First-principles data

r2SCAN meta-GGA predicts that Mg2Ba in P6_3/mmc, no. 194 has a volume of 34 Å^3/atom. Measurements on it find a volume of 34.04 Å³/atom (293 K, diffraction).
r2SCAN+U gives Na2BaFeO5 in P4/nmm a volume of 13 Å^3/atom.